First-principles data

Task: estimate the DFT (PBE) result for TiO2 in P42/nmc.
Answer: mean clamped-ion dielectric constant 7.863, orientationally averaged refractive index in the long-wavelength limit 2.804 and optical birefringence (extraordinary minus ordinary) -0.479
Experiment gives TiO2 (anatase, I41/amd) a refractive index of 2.55 (visible). Experiment gives TiO2 (phase not stated) a size of the birefringence of 0.287 (single crystal). Experiment gives TiO2 (rutile, P42/mnm) an electronic permittivity of 7.

Task: estimate the DFT (PBEsol) result for BaLi2GeSe4 in I-42m (remark: doubtful).
Answer: mean clamped-ion dielectric constant 6.061 and orientationally averaged refractive index in the long-wavelength limit 2.462

Q: What does DFT (PBE) give for SnF2 in P41212?
A: The mean clamped-ion dielectric constant is 3.211, the orientationally averaged refractive index in the long-wavelength limit is 1.792 and the optical birefringence (extraordinary minus ordinary) is 0.008.

Q: What does DFT (r2SCAN) give for Cs2LiGaH4F2 in C2/m?
A: The mean clamped-ion dielectric constant is 2.879 and the orientationally averaged refractive index in the long-wavelength limit is 1.697.

Q: What does DFT (PBE) give for In3Ga2P5 in I-4m2 (remark: doubtful)?
A: The mean clamped-ion dielectric constant is 11.79 and the orientationally averaged refractive index in the long-wavelength limit is 3.433.

Task: estimate the DFT (PBEsol) result for InGaAl4P6 in C222.
Answer: mean clamped-ion dielectric constant 9.081 and orientationally averaged refractive index in the long-wavelength limit 3.013

Task: estimate the DFT (PBE) result for Cs2Al2SO3 in R-3m.
Answer: mean clamped-ion dielectric constant 3.376, orientationally averaged refractive index in the long-wavelength limit 1.837 and optical birefringence (extraordinary minus ordinary) 0.053

Task: estimate the DFT (PBEsol) result for Zr2GeSi3O12 in P2.
Answer: mean clamped-ion dielectric constant 2.947 and orientationally averaged refractive index in the long-wavelength limit 1.717

Q: What does DFT (PBE) give for NaLiMg2V2O8 in Amm2?
A: The mean clamped-ion dielectric constant is 3.458 and the orientationally averaged refractive index in the long-wavelength limit is 1.860.

Task: estimate the DFT (PBE) result for ScBN2 in Pmn21 (remark: doubtful).
Answer: mean clamped-ion dielectric constant 7.817

Q: What does DFT (PBE) give for ZrSnO4 in I41/amd?
A: The mean clamped-ion dielectric constant is 5.074, the orientationally averaged refractive index in the long-wavelength limit is 2.253 and the optical birefringence (extraordinary minus ordinary) is 0.193.

Task: estimate the DFT (PBEsol) result for Zn2TiSnO6 in R3.
Answer: mean clamped-ion dielectric constant 5.567, orientationally averaged refractive index in the long-wavelength limit 2.359 and optical birefringence (extraordinary minus ordinary) -0.060

Task: estimate the DFT (PBE) result for WSO6 in R-3.
Answer: mean clamped-ion dielectric constant 6.961 and orientationally averaged refractive index in the long-wavelength limit 2.638

Q: What does r²SCAN+D3(BJ) give for InGa2N3 in Cmc21?
A: The mean clamped-ion dielectric constant is 6.080 and the orientationally averaged refractive index in the long-wavelength limit is 2.466.
Experiment gives InGa2N3 (alloy, P63mc) an electronic permittivity of 5.48 (film, NIR-UV spectroscopic ellipsometry).

Task: estimate the PBE+D3(BJ) result for BiF5 in I4/m.
Answer: mean clamped-ion dielectric constant 2.581, orientationally averaged refractive index in the long-wavelength limit 1.607 and optical birefringence (extraordinary minus ordinary) 0.059

Q: What does DFT (PBEsol) give for SnGeO4 in F222 (remark: doubtful)?
A: The mean clamped-ion dielectric constant is 4.200 and the orientationally averaged refractive index in the long-wavelength limit is 2.050.